Computed values

When Tl2Te [C2/c] is calculated with HSEsol, the lattice constant a is 15.654 Å, the lattice constant b is 8.920 Å, the lattice constant c is 31.167 Å and the cell angle β is 99.79 degrees.
We ran B3LYP on danburite (CaSi2B2O8) and found that its lattice constant a is 8.140 Å, its lattice constant b is 7.779 Å and its lattice constant c is 8.828 Å. Measurements on it find a = 8.038, b = 8.752, c = 7.73 Å (danburite (orthorhombic Pnam), 300 K, Pnam setting, X-ray diffraction, on the paper's own axes).
We ran AM05 on the manganese boride MnB4 [P21/c, monoclinic] and found that its formation energy is -0.35 eV/atom.
We ran G0W0 from r2SCAN, plus r2SCAN's shift by spin-orbit coupling on Sn2P2Se6 [P21/c] (on the r2SCAN+rVV10 structure) and found that its theoretical band gap is 1.95 eV. In the lab, it shows a band gap of 1.73 eV (single crystal).
When B1 YbTe is calculated with OFR2, the bulk modulus is 41 GPa. In the lab, it shows a bulk modulus of 46 GPa (powder, high-pressure X-ray diffraction).
We ran revPBE on Heusler Ni2VSn [Fm-3m] and found that its spin moment of V is 1.29 μB.
We ran SCAN on β-NaFeO2-type ZnGeN2 and found that its formation energy is -0.30 eV/atom.
When the Ho-Pt compound HoPt2 [Fd-3m, cubic] is calculated with BEEF-vdW, the volume is 19.1 Å³/atom. As measured, it has a volume of 18.23 Å³/atom (diffraction).
When TlInP2Se6 [P-1, triclinic] is calculated with r2SCAN+rVV10, corrected for spin-orbit coupling, the formation energy is -0.35 eV/atom.
We ran r2SCAN+D3 on Be2(BO3)(OH) [Pbca, orthorhombic] and found that its volume is 8.1 Å³/atom. Experiment gives it a volume of 8.25 Å³/atom (diffraction).
We ran DFT-PBEsol on spinel ZnGa2O4 and found that its lattice constant a is 8.350 Å. Experimentally, it has a = 8.37 Å (spinel).
We ran DFT-r2SCAN on Tl3TaS4 [I-43m] and found that its lattice constant a is 7.746 Å. When it is measured, a = 7.67 Å (diffraction).
When α-MoSi2 is calculated with DFT-PBE, the volume is 13.6 Å³/atom. Experimentally, it has a volume of 13.42 Å³/atom (diffraction).
We ran B3LYP on KClO4 [Pnma] and found that its formation energy is -0.56 eV/atom. Experimentally, KClO4 (Pnma) has a formation enthalpy of -431.9 kJ/mol (298 K).
We ran r2SCAN0 on the barium gadolinium zinc oxide BaGd2ZnO5 [Pnma, orthorhombic] and found that its spin moment of Gd is 6.91 μB.
We ran BLYP on Ba2YInSe5 [Cmc21] and found that its formation energy is -1.71 eV/atom.
We ran OFR2 on Hf5Sn3 [P63/mcm] and found that its lattice constant a is 8.359 Å and its lattice constant c is 5.662 Å. Experimentally, Hf5Sn3 (P63/mcm) has a = 8.39 Å (Mn5Si3 type).
We ran vdW-DF-cx on the Pr-Ni compound PrNi [Cmcm, orthorhombic] and found that its formation energy is -0.29 eV/atom. Experimentally, it has a formation enthalpy of -56.2 kJ/mol, or -0.291 eV/atom (298 K, high temperature calorimetry).
We ran DFT (LDA) on AlB2-type HfB2 [P6/mmm] and found that its lattice constant a is 3.103 Å and its lattice constant c is 3.421 Å. In experiments on HfB2 (P6/mmm), a = 3.14, c = 3.47 Å (C32).
When the Pd-In compound PdIn [Pm-3m, cubic] is calculated with revPBE+D3, the volume is 17.0 Å³/atom.
When Fe2(SeO3)3 [P63/m, hexagonal] is calculated with HSEsol, the theoretical band gap is 3.65 eV.
When Li2B4O7 [I41cd] is calculated with revPBE, the volume is 10.0 Å³/atom. As measured, it has a volume of 8.89 Å³/atom (diffraction).
When alpha-BeCl2 [Ibam] is calculated with DFT (LDA), the lattice constant a is 5.030 Å, the lattice constant b is 9.402 Å and the lattice constant c is 5.127 Å. Measurements on BeCl2 (Ibam) find a = 5.285, b = 9.807, c = 5.227 Å (diffraction, on the paper's own axes).
When stannite Cu2ZnGeSe4 (HSE06-optimized structure) is calculated with DD-r2SCANH with spin-orbit coupling, the theoretical least direct gap is 0.57 eV. When Cu2ZnGeSe4 (I-4) is measured, the band gap is 1.38 eV (powder, diffuse reflectance).
We ran r2SCAN-L on Cs5P5Se12 [P-4] and found that its lattice constant a is 14.139 Å and its lattice constant c is 7.607 Å. In experiments on Cs5P5Se12 (P-4), a = 13.968, c = 7.546 Å (292 K, diffraction).
When K2Si4O9 [P63/m, hexagonal] is calculated with DFT (LDA), the lattice constant a is 6.517 Å and the lattice constant c is 9.486 Å. In experiments on it, a = 6.612, c = 9.51 Å (diffraction).
When AsSeI [P21/c, monoclinic] is calculated with RPBE (remark: it relaxed far from the starting structure), the lattice constant a is 11.800 Å, the lattice constant b is 5.184 Å, the lattice constant c is 16.181 Å and the cell angle β is 136.52 degrees.
We ran BLYP on the strontium iron arsenide SrFe2As2 [I4/mmm, tetragonal] and found that its lattice constant a is 4.027 Å and its lattice constant c is 12.547 Å. In experiments on it, a = 3.928, c = 12.392 Å (tetragonal ThCr2Si2-type (122), powder X-ray diffraction).
We ran HSEsol on palmierite-type Ba3V2O8 and found that its theoretical band gap is 5.52 eV. As measured, Ba3V2O8 (R-3m) has a band gap of 3.57 eV (powder, UV-vis diffuse reflectance).
We ran r2SCAN+rVV10 on cubic Laves phase LuAl2 [Fd-3m, cubic] and found that its lattice constant a is 7.685 Å. Measurements on it find a = 7.744 Å (powder XRD).
When Heusler Pd2ZrAl is calculated with BEEF-vdW, with its ensemble's spread, the formation energy is -0.77 eV/atom.
We ran B3LYP on calcium ferrite-type SrIn2O4 and found that its theoretical least direct gap is 3.67 eV. Experiment gives SrIn2O4 (Pnma) a band gap of 3.67 eV (orthorhombic, powder, diffuse reflectance).